First-principles data

WC gives LiScNiPb (F-43m) a lowest optical phonon at the zone centre (negative if imaginary) of 156.8 cm⁻¹.
PBEsol+D3 gives CdBaOSe (P6₃mc) a volume of 24.5 Å³ per atom.
DFT (PBEsol) gives Te (R3̄) a bulk modulus of 26 GPa. In the lab, Te (P3121) shows a bulk modulus of 23 GPa (298 K, isothermal).
GFN1-xTB (tight binding) predicts that Ga₂In₂BAs₅ (I4̄m2) (+4.5% uniaxial strain along [110], other dimensions held) has an energy relative to the unstrained cell of 11.88 meV/atom and a uniaxial stress, positive in tension of 3.751 GPa.
DFT (PBEsol) gives NiCo2Pd (P4mm) a lowest optical phonon at the zone centre (negative if imaginary) of 130.2 cm⁻¹.
DFT (PBEsol) predicts that Al₄AuPt₅Ca₂ (Cmmm) (-0.75% uniaxial strain along [001]) (remark: without LO-TO splitting) has a highest zone-center phonon frequency of 434 cm⁻¹.
r2SCAN meta-GGA predicts that YCa₂Se₃ (C2/m) has a density of states within about 0.4 eV of the Fermi level of 0.307 states/eV per atom and a highest zone-centre vibration of the computed cell of 219.4 cm⁻¹.
DFT (PBEsol) predicts that In₄P₃As (P3m1) (+1.6% uniaxial strain along [0001]) has an energy relative to the unstrained cell of 2.235 meV/atom and a uniaxial stress, positive in tension of 1.722 GPa.
WC predicts that Mg2CoZn2Cu (C2/m) has a density of states within about 0.4 eV of the Fermi level of 0.467 states/eV per atom.
HSE06 hybrid DFT predicts that Sn₃Ge₂SiN₈ (R3m) has a formation energy of 0.11 eV per atom.
evGW0@r²SCAN predicts that PbSr₂O₄ (P2₁/m) (at 4 GPa) has a computed smallest direct gap of 3.533 eV. In the lab, PbSr2O4 (Pbam) shows an optical gap of 1.75 eV (roughly, at room temperature, by diffuse reflectance, on a powder).
rVV10 predicts that Ir₂Ru₄WTa (C2/m) has a formation energy of -0.27 eV per atom.
DFT (PBEsol) predicts that InAlPdBa (R3m) has a volume of 26.3 Å³ per atom.
r2SCAN meta-GGA gives AlCdCuTe₃ (Cm) a volume of 29.8 Å³ per atom.
revTPSS predicts that Mo₂P₃ (P6̄m2) (+2.25% biaxial strain in the (0001) plane) has a density of states within about 0.2 eV of the Fermi level of 0.220 states/eV per atom, an energy relative to the unstrained cell of 12.22 meV/atom and a mean in-plane stress, positive in tension of 5.534 GPa.
r2SCAN meta-GGA predicts that CuCa₂ (I4/mmm) has a computed band gap of 0.00 eV.
r2SCAN meta-GGA predicts that La3YO8 (Cm) has a lowest optical phonon at the zone centre (negative if imaginary) of 104.7 cm⁻¹.
r2SCAN meta-GGA gives PdW₄Si₅ (P4/mmm) a density of 11.65 g/cm³, a mean distance to the nearest neighbour of 2.612 Å, a lattice constant a of 3.091 Å, a lattice constant c of 14.65 Å and a mean distance from the W site to its 8 nearest neighbours of 2.617 Å.
HSEsol gives AuMoV₂ (P4/mmm) a density of states within about 0.2 eV of the Fermi level of 0.812 states/eV per atom, a mean Fermi velocity of 3.421 10⁵ m/s, a shear modulus (Hill average) of 66.74 GPa, a Young's modulus (Hill average) of 182.7 GPa, an elastic constant C11 of 349.6 GPa and an elastic constant C12 of 186.5 GPa.
PET-OMat-S (machine-learned potential) gives Pb2CdSnS4 (R3m) a lowest optical phonon at the zone centre (negative if imaginary) of 33.95 cm⁻¹.
HSE06 hybrid DFT predicts that Ni₂Y₂Mg (Immm) (at 1.5 GPa) (remark: without LO-TO splitting) has a highest zone-center phonon frequency of 276 cm⁻¹.
DFT (PBEsol) gives MoV₂TaO₆ (R3) (remark: doubtful: it relaxed to a cell whose proportions differ from the given one's by over 8%) a bulk modulus of 215 GPa.
DFT (PBEsol) predicts that Ga₂InScN₄ (Cm) (on the lattice of ScInAl2N4) has a computed smallest direct gap of 1.853 eV.
HSE06 hybrid DFT gives Sn3NO4F3 (R3) (at 2.5 GPa) (remark: doubtful: two programs disagree under PBEsol) a volume of 16.2 Å³ per atom.